First-principles data

When monoclinic La23TcO25(O2)11F in Pm is calculated with r2SCAN meta-GGA, the atomic volume is 15.4 Å³ per atom. We ran DFT-LDA on cubic Hf6Pd16Ge7 in Fm-3m and found that its atomic volume is 15.3 Å³ per atom. When tetragonal Li2PbGeTe4 in I-42m is calculated with DFT (PBEsol), the atomic volume is 28.5 Å³ per atom. When tetragonal Ti4Hg4Zn3 in I4/mmm is calculated with r2SCAN meta-GGA, the atomic volume is 18.4 Å³ per atom. We ran r2SCAN meta-GGA on NaLi5Mg2V8B18F2 in P3m1 and found that its atomic volume is 9.9 Å³ per atom. We ran r2SCAN meta-GGA on rhombohedral Cu3HfTa3O12 in R3c and found that its atomic volume is 11.6 Å³ per atom. We ran r2SCAN meta-GGA on Zr2Ni12P7 in P-6 and found that its atomic volume is 11.8 Å³ per atom. In the lab, it shows a volume of 11.93 Å³/atom (diffraction). We ran r2SCAN meta-GGA on PbS in P-6m2 and found that its atomic volume is 26.8 Å³ per atom. In experiments on PbS (Fm-3m), the volume is 25.91 Å³/atom (150 K, diffraction). We ran r2SCAN meta-GGA on hexagonal Ta2Fe3Si in P63/mmc and found that its atomic volume is 13.2 Å³ per atom. When Ni2SiP in Pbca is calculated with r2SCAN meta-GGA, the atomic volume is 12.3 Å³ per atom. When trigonal AgZn2ScO4 in P-3m1 is calculated with r2SCAN meta-GGA, the atomic volume is 12.8 Å³ per atom. We ran r2SCAN meta-GGA on RbScCr2O8 in Pnma and found that its atomic volume is 15.4 Å³ per atom. We ran r2SCAN+rVV10 on monoclinic Na2Tl4Sr9O12 in C2/m and found that its atomic volume is 18.3 Å³ per atom. We ran r2SCAN meta-GGA on hexagonal Ni3Ta7O19 in P63/m and found that its atomic volume is 11.7 Å³ per atom. When hexagonal CuIn2Ga2O7 in P63/mmc is calculated with r2SCAN meta-GGA, the atomic volume is 11.7 Å³ per atom. When tetragonal Hf2N2Te in P42/nmc is calculated with r2SCAN meta-GGA, the atomic volume is 19.2 Å³ per atom.